{"compound": "cubic TiMn2Al", "space_group": "Fm-3m, no. 225", "system": "(110) surface plane, 4.2 Å thin film", "method": "LDA", "remark": "doubtful", "net magnetization [μB/atom]": 1.07}
{"compound": "tetragonal Ba3IrO7", "space_group": "P4/mbm, no. 127", "method": "r²SCAN", "remark": "doubtful", "net magnetization [μB/atom]": 0.09}
{"compound": "CsCl-type neptunium monoarsenide", "space_group": "Pm-3m, no. 221", "method": "MS-PBEl", "net magnetization [μB/atom]": 1.98}
{"compound": "tetragonal Ti3Co5Al2", "space_group": "P4/mmm, no. 123", "method": "GGA-PBEsol", "net magnetization [μB/atom]": 0.23}
{"compound": "Cs2TlVF6", "system": "(110) surface slab, t ≈ 13 Å, outermost F atoms replaced with Cl", "method": "r²SCAN", "net magnetization [μB/atom]": 0.20}
{"compound": "CoNiCu", "space_group": "P4/nmm", "system": "(100) surface, 3.7 Å film", "method": "LDA", "net magnetization [μB/atom]": 0.79}
{"compound": "Ce2TeSeCl2", "space_group": "P4mm", "method": "GGA-PBEsol", "net magnetization [μB/atom]": 0.32}
{"compound": "rhombohedral YTiO3", "space_group": "R3c, no. 161", "experiment": "YTiO3 (Pnma): saturation moment per atom = 0.166 μB (single crystal)", "method": "HSE", "net magnetization [μB/atom]": 0.20}
{"compound": "monoclinic Sc6Fe3Zn3B2C", "space_group": "C2/m, no. 12", "method": "PBEsol+SOC", "net magnetization [μB/atom]": 0.03}
{"compound": "tetragonal Ti3Mo2Co", "space_group": "P4/mmm, no. 123", "method": "r²SCAN", "net magnetization [μB/atom]": 0.03}
{"compound": "tetragonal Mg3MnO4", "space_group": "I4/mmm, no. 139", "system": "(100) surface plane, 6.4 Å thin film", "method": "HSE", "remark": "not the ground state", "net magnetization [μB/atom]": 0.62}
{"compound": "SbVS4", "space_group": "C2/m", "system": "sheet, 2 layers", "method": "rVV10", "remark": "doubtful: the cells may differ in a second way, such as a distortion that only some of them made, so their differences needn't come from the stated change", "net magnetization [μB/atom]": 0.04}
{"compound": "tetragonal CoPtNi2", "space_group": "I4/mmm, no. 139", "system": "(100) surface plane, 7.2 Å thin film", "method": "GGA-PBEsol", "net magnetization [μB/atom]": 0.94}
{"compound": "InMnI3", "space_group": "C2/m", "system": "(110) surface, 8.5 Å film", "method": "r²SCAN", "remark": "not the ground state", "net magnetization [μB/atom]": 1.00}
{"compound": "orthorhombic MnSbS2Cl", "space_group": "Pnma, no. 62", "system": "(010) surface plane, 3.8 Å thin film", "method": "sX-LDA", "remark": "not the ground state", "net magnetization [μB/atom]": 1.00}
{"compound": "Ba2CoN2", "space_group": "I4/mmm", "system": "(001) surface, 12.7 Å film", "method": "GGA-PBEsol", "net magnetization [μB/atom]": 0.20}
{"compound": "Pu2O2S", "space_group": "P-3m1", "system": "(11-20) surface, 7.6 Å film", "method": "PBEsol+SOC", "net magnetization [μB/atom]": 1.84}
{"compound": "BaCuMnSe3", "space_group": "Cmcm", "system": "(110) surface, 3.8 Å film", "method": "r2SCAN+SOC", "net magnetization [μB/atom]": 0.67}
{"compound": "monoclinic NiVO4", "space_group": "C2/c, no. 15", "system": "(110) surface plane, 9.0 Å thin film", "method": "EV93", "net magnetization [μB/atom]": 0.33}
{"compound": "orthorhombic FePd5", "space_group": "Cmmm, no. 65", "system": "(010) surface plane, 22.9 Å thin film", "method": "SOGGA", "net magnetization [μB/atom]": 0.83}
{"compound": "CoPd2Ni5", "space_group": "Immm", "system": "(001) surface, 15.0 Å film", "method": "r2SCAN+rVV10", "net magnetization [μB/atom]": 0.79}
{"compound": "monoclinic Ba2Fe3CuGa10", "space_group": "Cm, no. 8", "method": "HSE", "net magnetization [μB/atom]": 0.51}
{"compound": "tetragonal Sm2SbO2", "space_group": "I4/mmm, no. 139", "method": "GGA-PBEsol", "net magnetization [μB/atom]": 2.04}
{"compound": "orthorhombic Co4Pt3Ni", "space_group": "Immm, no. 71", "method": "HSE", "net magnetization [μB/atom]": 1.28}